| formula | space group | case | theory | remark | result | observed |
|---|---|---|---|---|---|---|
| GeO4Zr | No. 115 | - | TPSS | - | average volume per atom 10.8 Å3/atom | GeO4Zr (I41/a): volume = 10.41 Å³/atom (diffraction) |
| Co2NiPdPt2 | No. 12 | (001)-plane biaxial strain: -1% | BLYP | - | density of states N(E) averaged over approximately E_F ± 0.2 eV 1.088 states/eV per atom; spin polarization around the Fermi energy -62.08 %; highest spin magnetic moment among all atomic sites 1.895 Bohr magnetons | - |
| cobalt monoboride | No. 63 | - | DFT-r2SCAN | - | average volume per atom 7.6 Å3/atom | CoB (Pnma): volume = 7.86 Å³/atom (diffraction) |
| InGaAl2O6 | R3 | - | PBE0@PBE | - | computed E_g^dir 5.535 eV | - |
| FePtNi3 | I4mm | +1% biaxial strain in the (001) plane | DFT-PBE | - | magnetization M 0.98 Bohr magnetons per atom | - |
| FePt3 | No. 123 | (001)-plane biaxial strain: +2.25% | MEAM (force field) | - | average volume per atom 14.4 Å3/atom | unstrained FePt3 (Pm-3m): volume = 14.42 Å³/atom (diffraction) |
| NaSb | P21/c | - | DFT-r2SCAN | - | m_e* 0.30 m_0 | - |
| AlN2Y | No. 187 | - | DFT-PBE | - | m_e* 0.14 m_0 | - |
| Co4GeTi | No. 187 | - | optB86b-vdW | doubtful: it includes the strain energy of another functional's geometry | heat of formation -0.16 eV atom⁻¹ | - |
| Al2FeLa3O9 | No. 123 | under uniaxial strain of +2% in the [001] direction | DFT-PBEsol | - | density of states N(E) averaged over approximately E_F ± 0.4 eV 0.176 states/eV per atom; spin polarization around the Fermi energy -50.70 %; highest spin magnetic moment among all atomic sites 2.221 Bohr magnetons; strain energy 3.653 meV/atom; σ_uniaxial (tensile > 0) 5.470 GPa | - |
| CGeSnV | No. 115 | - | PET-OMat-S (machine-learned potential) | - | heat of formation 0.55 eV atom⁻¹ | - |
| HgSeTe2Zn2 | No. 44 | - | DFT-PBEsol | - | a 4.286 Å; length of lattice vector b 4.314 Å; lattice parameter c 18.27 Å; density 6.542 g/cc; ⟨d_NN⟩ 2.588 Å | - |